At the GGA-PBEsol level, the chromium manganese selenide Cr₃MnSe₄ (space group P2/m) (+3.6% uniaxial strain along [100], other dimensions held) shows a net spin moment of 0.10 μ_B/atom.
As measured, ZrSiO4 (I41/amd) has a volume of 10.97 Å³/atom (diffraction). According to MS2, zirconium silicate (ZrSiO₄) (space group F4̄3m) has an atomic volume of 23.4 Å3/atom.
Experiment gives Nb (Im-3m) a C11 of 240.2 GPa (single crystal), a C12 of 134 GPa and a C44 of 28.7 GPa (single crystal, 300 K). At the MACE-MPA-0 (machine-learned potential) level, niobium (Nb) shows a stiffness matrix element C11 of 233.3 GPa, a stiffness matrix element C12 of 120.1 GPa and a stiffness matrix element C44 of -16.70 GPa.
At the GGA-PBEsol level, niobium nitride (NbN) (space group Fm3̄m) shows an electronic DOS in a window of about ±0.2 eV centered on the Fermi energy of 0.495 states/eV per atom and an average vF of 8.250 10⁵ m/s.
At the PET-OMat-S (machine-learned potential) level, Al₂AsSb (space group R3m) shows a bulk modulus of 57 GPa.
At the GGA-PBEsol level, the barium scandium niobium oxide Ba₂ScNbO₆ (space group P4/mmm) (+3% uniaxial strain along [110]) shows an atomic volume of 14.0 Å3/atom.
According to PW91, a 2D sheet of nickel dioxide (NiO₂) (-1.5% biaxial strain in its plane) has a VBM depth below vacuum of 8.28 eV.
As measured, unstrained Rb2Se (Fm-3m) has a volume of 42.97 Å³/atom (diffraction). According to PBE+D3(BJ), antifluorite rubidium selenide (+1.6% biaxial strain in the (110) plane) has an atomic volume of 43.6 Å3/atom.
According to HSE, a 2D sheet of HfSSe (remark: doubtful) has a VBM depth below vacuum of 6.34 eV.
At the PBE+D3(BJ) level, AlB₇N₆P₂ (space group Cm) (at 1.5 GPa) shows an electron effective mass of 0.65 m0.
At the LAK level, Ga₃AlBi₄ intermetallic (space group R3m) (remark: doubtful: it includes the strain energy of another functional's geometry) shows a formation energy from the elements of 0.00 eV/atom.
At the revTPSS level, the barium niobium tin oxide Ba₂NbSnO₆ (space group P4/mmm) (+0.8% biaxial strain in the (110) plane) (remark: doubtful) shows an electronic DOS in a window of about ±0.2 eV centered on the Fermi energy of 0.127 states/eV per atom.
According to GGA-PBE, the zirconium molybdenum telluride ZrMoTe₈ (space group P422) has a lattice constant a of 6.567 Å, a c-axis lattice parameter of 7.028 Å, a calculated density of 6.619 g cm⁻³ and a ⟨dNN⟩ of 2.869 Å.
Experiment gives LaAlO3 (phase not stated) an electronic permittivity of 4 and a refractive index of 4.98 (at 299792 nm, at 1 THz). At the GGA-PBEsol level, lanthanum aluminate (LaAlO₃) (space group P6₃/mmc) shows a mean high-frequency relative permittivity of 4.085, a long-wavelength index of refraction (isotropic average) of 2.021 and a refractive index difference ne − no of -0.050.
As measured, unstrained BN (P63/mmc) has a volume of 9.04 Å³/atom (diffraction). At the rev-vdW-DF2 level, h-boron nitride (space group P6₃/mmc) (-0.75% biaxial strain in the (0001) plane) shows an atomic volume of 8.8 Å3/atom.
At the LDA level, Na₆GeS (space group P6̄m2) shows a calculated bandgap energy of 0.00 eV.